First-principles data

## ZnGa2O4 spinel
r²SCAN+D4 results
mean electronic relative permittivity: 3.829
long-wavelength refractive index (mean over directions): 1.957
birefringence (extraordinary less ordinary index): 0.000
lab value: electronic permittivity = 3.78 (single crystal, infrared ellipsometry), refractive index = 2.074 (spinel, single crystal, at 300 nm, ellipsometry)